First-principles data

When trigonal HfMoCN [P3m1] is calculated with DFT-LDA, the volume is 10.5 Å³ per atom.
When Ge3C [P-4m2] (+2.4% shear strain between [100] and [001]) is calculated with PET-OMat-S (machine-learned potential), the energy relative to the unstrained cell is 2.164 meV/atom and the shear stress is 1.687 GPa.
When rhombohedral ZnSnBi2 [R3m] (+4.5% shear strain between [11-20] and [0001]) is calculated with GGA-PBEsol, the density of states within about 0.2 eV of the Fermi level is 0.163 states/eV per atom, the mean Fermi velocity is 5.914 10⁵ m/s, the energy relative to the unstrained cell is 2.364 meV/atom and the shear stress is 0.499 GPa.
When triclinic Se5S [P1] (+2% uniaxial strain along [001]) is calculated with GLLB-SC, the theoretical smallest direct gap is 1.984 eV.
We ran vdW-DF on YInGa2N4 [Pmmm] (at 10 GPa) and found that its volume is 12.1 Å³ per atom.
We ran PBE+U on tetragonal TmVO4 [I41/amd] and found that its energy of formation is -3.22 eV per atom.
When trigonal Cd3Mg3S5Te [P3m1] (+2.25% shear strain between [0001] and [1-100]) is calculated with PBE0@PBE, the theoretical smallest direct gap is 1.688 eV.
We ran MACE-MPA-0 (machine-learned potential) on rhombohedral Mg3Zn2O5 [R-3m] and found that its elastic constant C44 is 65.18 GPa.
When orthorhombic TiMo2 [Fmmm] is calculated with GGA-PBE, the density is 8.326 g/cm³, the mean distance to the nearest neighbour is 2.700 Å, the lattice constant a is 3.156 Å, the lattice constant b is 4.563 Å, the lattice constant c is 13.28 Å and the mean distance from the Ti site to its 8 nearest neighbours is 2.756 Å.
We ran LDA+SOC on tetragonal ZrAg2 [I4/mmm] and found that its density of states within about 0.2 eV of the Fermi level is 0.538 states/eV per atom and its mean Fermi velocity is 2.521 10⁵ m/s.
When orthorhombic CTiO4 [Pmn21] is calculated with GGA-PBE, the energy of formation is -1.47 eV per atom.
We ran GGA-PBE on hexagonal Sr4Ni3Au6Hg13 [P-6m2] and found that its energy of formation is -0.23 eV per atom.
When cubic SrCaSn2O6 [Fm-3m] is calculated with rigid-ion Morse (force field), the bulk modulus is 157 GPa.
When monoclinic Mn2FeO3 [P2/m] (-0.75% biaxial strain in the (001) plane) is calculated with GGA-PBE, the lattice constant a is 5.333 Å, the lattice constant b is 3.082 Å, the lattice constant c is 7.638 Å, the density is 5.654 g/cm³, the mean distance to the nearest neighbour is 2.171 Å and the shortest distance from Mn to its first shell of neighbours is 2.150 Å.
We ran GGA-PBEsol on NbW2Si6 [C222] (+2% uniaxial strain along [100]) and found that its lattice constant a is 4.764 Å, its lattice constant b is 8.016 Å, its lattice constant c is 6.507 Å, its density is 8.409 g/cm³, its mean distance to the nearest neighbour is 2.538 Å and its shortest distance from Si to its first shell of neighbours is 2.522 Å.
When orthorhombic KIn2Cl3 [Immm] is calculated with DFT-LDA (remark: doubtful), the hole mass (harmonic mean over directions) is 0.544 m_e.
When cubic Cd4TeSe3 [P-43m] is calculated with GGA-PBEsol, the bulk modulus is 49 GPa.
We ran r²SCAN on hexagonal MoRu [P-6m2] (remark: doubtful: it includes the strain energy of another functional's geometry) and found that its energy relative to the Amm2 structure is -96.15 meV/atom.
We ran GGA-PBEsol on cubic KNbO3 and found that its energy of formation is -2.64 eV per atom. In the lab, KNbO3 (orthorhombic perovskite, Amm2) shows a formation enthalpy of -1336 kJ/mol (powder, 298 K, oxide melt solution calorimetry with thermochemical cycle).
We ran PBE+U on GdCuPbSe3 [Pnma] and found that its volume is 25.2 Å³ per atom.
When Hg4SeTe3 [P-4m2] is calculated with Stillinger-Weber (force field), the lowest optical phonon at the zone centre (negative if imaginary) is 36.53 cm⁻¹.
We ran GGA-PBE on Mg2TlCd [F-43m] and found that its theoretical band gap is 0.00 eV.
When orthorhombic GeHfO3 [Amm2] is calculated with GGA-PBE, the lattice constant a is 4.050 Å, the lattice constant b is 5.799 Å, the lattice constant c is 6.086 Å, the density is 6.950 g/cm³, the mean distance to the nearest neighbour is 1.972 Å and the shortest distance from O to its first shell of neighbours is 1.919 Å.
When rhombohedral ScAlO3 [R32] is calculated with GGA-PBEsol (remark: doubtful), the mean electron mass is 1.81 electron masses.
When monoclinic HfGe4SiN8 [C2/m] (-2.25% uniaxial strain along [001], other dimensions held) is calculated with PET-OMat-S (machine-learned potential), the energy relative to the unstrained cell is 7.533 meV/atom and the uniaxial stress, positive in tension is -10.56 GPa.
We ran HSE on cubic TiSiO4 [F-43m] (+2.4% shear strain between [110] and [001]) (remark: doubtful: it includes the strain energy of another functional's geometry) and found that its energy relative to the unstrained cell is 1.489 meV/atom.
When triclinic YTaBr7Cl [P1] (+2.4% biaxial strain in the (100) plane, other dimensions held) is calculated with PBE+D3(BJ), the theoretical band gap is 1.47 eV.
We ran PET-MAD-S 1.6 (machine-learned potential) on trigonal Pb2SnSe2Te [P3m1] (at 1.5 GPa) and found that its volume is 29.7 Å³ per atom.
We ran GW (G₀W₀@PBE) on marcasite FeS2 [Pnnm] and found that its theoretical band gap is 0.88 eV.
We ran TPSS on rhombohedral FeCo3Si4 [R3] and found that its net moment is 0.13 μB per atom.
We ran GGA-PBEsol on Heusler MnRh2Ge [Fm-3m] and found that its net moment is 1.17 μB per atom. When MnRh2Ge (Fm-3m) is measured, the saturation moment per atom is 1.07 μB (L2_1).
We ran HSE06@PBE on CsSnI2Br perovskite [P4/mmm] and found that its theoretical smallest direct gap is 0.785 eV. Experiment gives CsSnI2Br (alloy, Pm-3m) a band gap of 1.37 eV (film, optical absorption onset).